DFT results

Task: estimate the DFT (r2SCAN) result for ordered Hf1.5Ti0.5CGe in P3m1.
Answer: calculated VBM–CBM gap 0.00 eV

Q: What does DFT-PBEsol give for Pb3Sn3S4Se2 in P3m1 (+2% [0001] uniaxial strain)?
A: The lowest q = 0 optical phonon frequency ν_opt (minus sign if imaginary) is 30.35 cm-1.

Q: What does r2SCAN+rVV10 give for TaTi2SiC4 in P3m1?
A: The E_form is -0.23 eV/atom.

Q: What does vdW-DF-C09 give for SO2 (sulfur dioxide) in P21 (at p = 6 GPa) (remark: without LO-TO splitting)?
A: The highest-frequency Γ mode without LO–TO splitting is 1141 cm-1.
As measured, SO2 (Aea2) at ambient pressure has a highest zone-centre phonon of 1322 cm⁻¹ (infrared absorption).

Task: estimate the DFT (r2SCAN) result for PoAlGaTe4 in I-4 (remark: without LO-TO splitting).
Answer: highest-frequency Γ mode without LO–TO splitting 326 cm-1

Q: What does DFT (r2SCAN) give for CsPH2 in Imm2?
A: The lowest q = 0 optical phonon frequency ν_opt (minus sign if imaginary) is 80.33 cm-1.

Task: estimate the hybrid DFT (HSE06) result for HfTiPd in P4/nmm.
Answer: lowest q = 0 optical phonon frequency ν_opt (minus sign if imaginary) 71.94 cm-1

Task: estimate the DFT (r2SCAN) result for InAl2NAs2 in Cm.
Answer: cell volume per atom 19.3 Å³/atom

Q: What does DFT (r2SCAN) give for beta-yttrium disilicate?
A: The static ε_r is 8.7.

Q: What does SevenNet-0+D3(BJ) (machine-learned potential) give for LuSbI6 in C2 (remark: without LO-TO splitting)?
A: The highest-frequency Γ mode without LO–TO splitting is 125 cm-1.

Q: What does rVV10 give for 3R-molybdenum ditelluride (remark: without LO-TO splitting)?
A: The highest-frequency Γ mode without LO–TO splitting is 269 cm-1.
Experiment gives MoTe2 (P63/mmc) a highest zone-centre phonon of 290 cm⁻¹ (micro-Raman).

Task: estimate the SevenNet-l3i5 (machine-learned potential) result for AgLa2C3O9F in P-6m2.
Answer: incompressibility 92 GPa

Task: estimate the DFT-PBEsol result for Ti4HfRu in P4/mmm.
Answer: lowest q = 0 optical phonon frequency ν_opt (minus sign if imaginary) 76.44 cm-1, e-ph resistivity at 300 K (I ∥ ab) 31.23 μΩ·cm, c-axis resistivity due to electron-phonon scattering at 300 K 84.21 μΩ·cm, EPC constant λ 0.682 and electron mean free path λ (300 K) 2.624 nm

Task: estimate the DFT (LDA) result for ordered TaW0.5Mo0.5 in Fm-3m.
Answer: density of states N(E) averaged over approximately E_F ± 0.2 eV 0.595 states/eV per atom and mean magnitude of the group velocity on the Fermi surface 7.863 10⁵ m/s

Q: What does DFT-PBEsol give for YRuZn2 in I4/mmm?
A: The bulk resistivity at room temperature is 15.4 μΩ·cm.

Q: What does DFT-PBEsol give for AlBNP in Pmm2 (-3% biaxial strain parallel to (010))?
A: The cell volume per atom is 10.8 Å³/atom.

Task: estimate the Hartree-Fock result for Hg2Zn3Se4Te in R3m (+1% biaxial strain in the (0001) plane, other dimensions held).
Answer: E(ε) − E(0) 2.136 meV atom⁻¹ and mean biaxial stress (tension positive) 1.154 GPa

Q: What does DFT-PBEsol give for SiC (silicon carbide) in Imm2 (at p = 4 GPa) (remark: doubtful: the gap is so narrow that the bands may be crossed or inverted)?
A: The calculated VBM–CBM gap is 0.10 eV.
Experiment gives SiC (4H, P63mc) at ambient pressure a band gap of 3.26 eV (indirect).

Q: What does rev-vdW-DF2 give for Mg2PtAuGa in C2/c (remark: doubtful: it includes the strain energy of another functional's geometry)?
A: The E_form is -0.60 eV/atom.

Task: estimate the hybrid DFT (HSE06) result for Pd3CuAu2In6 in R-3.
Answer: E_form -0.38 eV/atom

Task: estimate the DFT (r2SCAN) result for HfTaAl2 in Cmmm.
Answer: E_form -0.32 eV/atom

Task: estimate the hybrid DFT (HSE06) result for CaMn2P2 in P-3m1 (-0.75% uniaxial strain along [0001]) (remark: doubtful).
Answer: E(ε) − E(0) 0.307 meV atom⁻¹ and axial stress under uniaxial loading (tensile positive) -0.713 GPa

Q: What does DFT-PBEsol give for TaWCr2 in Fm-3m?
A: The cell volume per atom is 13.9 Å³/atom.

Q: What does BLYP+U give for CuBC4N4 (copper(I) tetracyanoborate) in P-43m?
A: The direction-averaged optical dielectric constant is 2.807, the orientationally averaged refractive index in the long-wavelength limit is 1.675 and the double refraction (n_e − n_o) is 0.000.

Q: What does DFT-PBEsol give for V3AlC2 in P63/mmc?
A: The bulk resistivity at room temperature is 20.8 μΩ·cm.

Task: estimate the hybrid DFT (HSE06) result for ordered Cd0.6Zn0.4S0.2Te0.8 in Cm.
Answer: calculated VBM–CBM gap 1.58 eV

Q: What does DFT-PBEsol give for AgCuIn2Bi2 in F222 (remark: without LO-TO splitting)?
A: The highest-frequency Γ mode without LO–TO splitting is 147 cm-1.

Task: estimate the DFT-PBEsol result for WMoIrCo in Pmmm (in the WMoIrPt lattice).
Answer: density of states N(E) averaged over approximately E_F ± 0.2 eV 0.700 states/eV per atom, mean magnitude of the group velocity on the Fermi surface 4.919 10⁵ m/s and largest local magnetic moment (spin contribution) 0.000 μB

Task: estimate the PET-OMAD-S (machine-learned potential) result for BaPtInSn2 in Imm2 (-1.6% biaxial strain parallel to (001)).
Answer: cell volume per atom 26.0 Å³/atom

Q: What does PET-OMat-S (machine-learned potential) give for In6AlP4As3 in R3m?
A: The C44 is 26.05 GPa, the Voigt-Reuss-Hill Poisson ratio ν_VRH is 0.273, the empirically estimated Vickers hardness is 4.497 GPa, the longitudinal sound velocity v_l (polycrystalline) is 4.508 km/s, the S-wave velocity of the polycrystalline material is 2.518 km/s and the elastic-constant Debye temperature T_D is 278.6 K.

Task: estimate the PET-MAD-S 1.6 (machine-learned potential) result for Ta2W5 in R-3m.
Answer: incompressibility 206 GPa

Q: What does EAM (force field) give for Pt5Cu4 in I4/mmm?
A: The C44 is 82.00 GPa, the Voigt-Reuss-Hill Poisson ratio ν_VRH is 0.383, the longitudinal sound velocity v_l (polycrystalline) is 3.990 km/s, the S-wave velocity of the polycrystalline material is 1.740 km/s and the elastic-constant Debye temperature T_D is 248.4 K.